Experiment gives In4Se3 (Pnnm) a band gap of 0.65 eV. PBE0 predicts that tetraindium triselenide (Pnnm, orthorhombic) has a calculated smallest direct gap of 1.42 eV.
HISS predicts that tin niobate (C2/c, monoclinic) (on the r2SCAN structure) has a calculated smallest direct gap of 2.95 eV.
revPBE gives baryte (barium sulfate) a calculated smallest direct gap of 6.02 eV.
In the lab, Nb3Se5Cl7 (P21/m) shows a band gap of 1.49 eV (monoclinic, 300 K). PBE0 gives Nb3Se5Cl7 (P21/m) (remark: it relaxed far from the starting structure) a calculated smallest direct gap of 2.99 eV.
SCAN predicts that Mn5Si3O12 garnet has a calculated smallest direct gap of 1.24 eV.
In the lab, CeO2 (Fm-3m) shows a smallest direct gap of 3.27 eV (cubic fluorite, powder, UV-vis absorption). revTPSS gives ceria (CeO2) (Fm-3m) a calculated smallest direct gap of 2.08 eV.
When Ru2Si3 (Pbcn) is measured, the band gap is 0.7 eV (orthorhombic, resistivity vs temperature). hybrid DFT (HSE06) gives orthorhombic ruthenium sesquisilicide a calculated smallest direct gap of 1.14 eV.
PBE0 predicts that ilmenite-type cobalt titanate has a calculated smallest direct gap of 4.56 eV.
B3LYP gives Bi1 O12 P3 Pb3 (Cc, monoclinic) a calculated smallest direct gap of 5.43 eV.
Experimentally, AlN (P63mc) has a band gap of 6.2 eV (2H, direct). PBE0 gives aluminum nitride (on the r2SCAN structure) a calculated smallest direct gap of 6.33 eV.
DD-RSH-CAM with spin-orbit coupling predicts that half-Heusler lithium zinc phosphide (on the r2SCAN structure) has a calculated smallest direct gap of 2.76 eV.
B3LYP gives EuZn2P2 (P-3m1) a calculated smallest direct gap of 1.53 eV.
In the lab, BiTaO4 (P-1) shows a band gap of 2.77 eV (powder, UV-visible diffuse reflectance). HISS predicts that bismuth tantalate (Pnna, orthorhombic) (on the r2SCAN structure) has a calculated smallest direct gap of 5.15 eV.
G₀W₀@PBE gives ErBiW2O9 (Pnma) (on the r2SCAN structure) (remark: 4f levels left out) a calculated smallest direct gap of 4.71 eV.
Experimentally, NaI (Fm-3m) has a band gap of 5.9 eV (at an uncertain temperature). HSE06, corrected for spin-orbit coupling predicts that rocksalt sodium iodide has a calculated smallest direct gap of 4.29 eV.
In the lab, BiTeCl (P63mc) shows a band gap of 0.7 eV (polar hexagonal layered, optical spectroscopy). LC-ωPBE predicts that bismuth tellurochloride (P63mc, hexagonal) (on the r2SCAN+rVV10 structure) has a calculated smallest direct gap of 5.91 eV.